r2SCAN+rVV10 gives InTeCl (space group P21/c) a volume of 31.0 Å³ per atom.

HSEsol predicts that Cs2SbICl5 (space group Cmmm) has a calculated least direct gap of 0.72 eV, a calculated band gap with spin-orbit coupling of 0.28 eV, a density of 3.79 g/cm³ and an energy above competing phases of 32 meV/atom.

r2SCAN+rVV10 predicts that MnSrO2 (space group Cmcm) has a density of 5.03 g/cm³, an energy above competing phases of 87 meV/atom, a cohesive energy of 5.24 eV/atom and a states at Fermi level of 0.14 per eV per atom.

r2SCAN+rVV10 predicts that CdBiS2Cl (space group Pnma) has a density of 5.92 g/cm³, an energy above competing phases of -31 meV/atom and a cohesive energy of 3.11 eV/atom.

r2SCAN+rVV10 gives niobium tetrafluoride (space group C2/m) a largest atomic moment of 0.34 μB, a magnetisation of 0.00 T and a lead of parallel spins over the best other order of -43.2 meV per magnetic atom.

r2SCAN predicts that ScKCl2F2 (space group P4/mmm) has a net moment of 0.00 μB per atom.

r2SCANh predicts that AuFrO2 (space group Cmcm) has a calculated band gap of 2.93 eV.

r2SCAN gives Ca9Ge (space group I4/mmm) a density of 1.73 g/cm³, a cohesive energy of 2.39 eV/atom and a states at Fermi level of 0.61 per eV per atom.

r2SCAN predicts that SnInPd2Rh2Mn2 (space group R-3m) has a density of 10.05 g/cm³, a cohesive energy of 4.44 eV/atom and a states at Fermi level of 0.393 per eV per atom.

r2SCAN+rVV10 predicts that PbCdS2 (space group R-3m) has a volume of 23.0 Å³ per atom.

r2SCAN predicts that tungsten pentaboride (space group P-6m2) has a shear modulus of 230.3 GPa and a Young's modulus of 546 GPa.

Measurements on TiO2 (P42/mnm) find a volume of 10.41 Å³/atom (diffraction). r2SCANh gives titanium dioxide (space group C2/m) a volume of 12.8 Å³ per atom.

HSE06 gives GaRh2Nb2Sb (space group I-42d) a calculated band gap of 0.90 eV.

r2SCAN gives LiB3 (space group P4/mbm) a density of 1.78 g/cm³, an energy above competing phases of -80 meV/atom, a cohesive energy of 5.31 eV/atom and a states at Fermi level of 0.01 per eV per atom.

PET-MAD, harmonic (on a structure that the potential relaxed and DFT didn't) gives AgF (space group P213) a lowest optical phonon at Γ (negative if imaginary) by a learned potential of 12 cm⁻¹, a highest phonon at Γ without the LO shift by a learned potential of 236 cm⁻¹, a lowest phonon among the waves that double the cell (negative if imaginary) by a learned potential of -23 cm⁻¹, a most imaginary phonon (negative, or 0 if there is none) by a learned potential of -23 cm⁻¹ and a top of the phonon spectrum by a learned potential of 302 cm⁻¹.

r2SCAN+rVV10 predicts that Li2GeTcO5 (space group P4/nmm) has a net moment of 0.00 μB per atom.

r2SCAN+U+rVV10 gives TlTiCl3 (space group Cmcm) an energy of formation of -1.60 eV per atom.

PBEsol, quasi-harmonic to first order predicts that NbHf2B4N (space group P6_3/mmc) has a mean linear thermal expansion at 300 K by PBEsol of 5.4 10⁻⁶/K, a mean linear thermal expansion from 300 to 1000 K by PBEsol of 6.9 10⁻⁶/K and a mean Grüneisen parameter at 300 K by PBEsol of 1.57.

PBE predicts that VZr5Sb3 (space group P6_3/mcm) has a net moment of 0.00 μB per atom.

r2SCAN predicts that mercuric fluoride (space group P4/mmm) has a calculated least direct gap of 1.78 eV.

r2SCAN predicts that Os2HfIn (space group Fm-3m) has a shear modulus of 98.8 GPa and a Young's modulus of 259 GPa.

PBE+U gives MnCuF4 (space group P2_1/c) a largest atomic moment of 4.23 μB, a magnetisation of 0.58 T and a lead of parallel spins over the best other order of -30 meV per magnetic atom.

PBE gives Ca2AuAs (space group Fm-3m) a calculated least direct gap of 0.20 eV.

As measured, WIn6O12 (R-3) has a volume of 12.19 Å³/atom (diffraction). PBE gives WIn6O12 (space group R-3) a volume of 12.8 Å³ per atom.